tetragonal bismuth oxybromide was studied in SCAN (remark: without LO-TO splitting), where its highest Γ-point phonon frequency equals 470 cm^-1.
Nb₃Se₅Cl₇ in P2₁/m, monoclinic (geometry from r2SCAN plus rVV10 nonlocal correlation) was studied in HSE06 hybrid DFT (remark: it relaxed far from the starting structure), where its computed minimum direct energy gap equals 2.04 eV. As measured, it has a band gap of 1.49 eV (monoclinic, 300 K).
molybdenum diiodide in Cmce, orthorhombic was studied in DFT-LDA, where its site-resolved spin magnetic moment of Mo equals 0.00 Bohr magnetons.
alpha-titanium was studied in LAK, where its bulk elastic modulus equals 117 GPa. In the lab, it shows a bulk modulus of 110 GPa (hcp).
gamma-titanium aluminide was studied in HSEsol, where its formation energy per atom equals -0.5 eV per atom. Measurements on TiAl (P4/mmm) find a formation enthalpy of -72.7 kJ/mol, or -0.377 eV per atom.
Ni3S2 in R32 was studied in PBE0, where its site-resolved spin magnetic moment of Ni equals 0.00 Bohr magnetons.
Within BLYP, MgO in Fm-3m (remark: of the electrons alone, at long wavelengths) is found to have a refractive index (RI) of 1.77 and a birefringence of 0.000. Experimentally, it has a refractive index of 1.74 (at 589 nm).
Within PBEsol, harmonic, on the crystal relaxed again in that, HoPO4 in I41/amd (remark: without LO-TO splitting) is found to have a highest Γ-point phonon frequency of 1042 cm^-1. In the lab, it shows a highest zone-centre phonon of 1057 cm⁻¹ (Raman).
Sr₂SnSe₅ in P2₁2₁2, orthorhombic was studied in revPBE+D3, where its volume per atom equals 26 A^3/atom. In the lab, it shows a volume of 26.77 Å³/atom (293 K, diffraction).
D022 TaPd₃ was studied in vdW-DF3-opt2, where its net spin moment equals 0.0 μB per atom.
Na₃WO₄Cl in P4/nmm, tetragonal (geometry optimized with r2SCAN) was studied in QSGW, where its computed minimum direct energy gap equals 9.23 eV.
perovskite potassium magnesium fluoride was studied in PBE+D3 (remark: the highest polar mode's), where its transverse optical phonon frequency at the Γ point equals 451 cm^-1.
NaBH4 in P42/nmc was studied in LAK, where its a equals 4.282 Å and its c-axis lattice parameter equals 5.781 Å. Experimentally, NaBH4 (P42/nmc) has a = 4.332, c = 5.869 Å (10 K, neutron powder diffraction).
Within PBE0, copper iron selenide in P-42m, tetragonal is found to have a volume per atom of 23 A^3/atom. When CuFeSe2 (P-42c) is measured, the volume is 21.12 Å³/atom (diffraction).
antimony selenoiodide in Pnma, orthorhombic (geometry from r2SCAN plus rVV10 nonlocal correlation) was studied in DD-r2SCANH with spin-orbit coupling, where its computed minimum direct energy gap equals 1.97 eV.
Within evGW0, Rb₃Ta₂AsS₁₁ in Cc, monoclinic (geometry from r2SCAN plus rVV10 nonlocal correlation) is found to have a computed minimum direct energy gap of 3.59 eV. Experimentally, it has an optical gap of 2.21 eV (powder, electronic absorption spectroscopy).
ScNi in Pm-3m was studied in RPBE, where its volume per atom equals 16 A^3/atom. In the lab, ScNi (Pm-3m) shows a volume of 15.94 Å³/atom (diffraction).
Within r2SCAN+D4, hexagonal Pd2Ge in P-62m is found to have an a of 6.661 Å and a c-axis lattice parameter of 3.492 Å. Experimentally, it has a = 6.712, c = 3.408 Å (Fe2P type).
rock-salt SrSe in Fm-3m was studied in HSE06 hybrid DFT, where its computed band gap Eg equals 3.1 eV. When SrSe (Fm-3m) is measured, the optical gap is 3.73 eV (NaCl type, 300 K, absorption edge).
Sr2ZnSn2OS6 in P-421m was studied in HSEsol, where its volume per atom equals 24 A^3/atom.
Within BLYP, LaRh in Cmcm is found to have an a of 4.070 Å, a unit-cell edge length b of 11.670 Å and a c-axis lattice parameter of 4.295 Å.
Within r2SCAN meta-GGA, cubic strontium titanate in Pm-3m, cubic is found to have a high-frequency dielectric constant of 5.63. Measurements on it find an electronic permittivity of 5.2 (perovskite).
strontium magnesium fluoride in P2₁, monoclinic was studied in PBE0, where its computed band gap Eg equals 9.8 eV.
Within r2SCAN meta-GGA, cubic Laves phase ZrV₂ is found to have a volume per atom of 17 A^3/atom. Experimentally, ZrV2 (Fd-3m) has a volume of 17.15 Å³/atom (diffraction).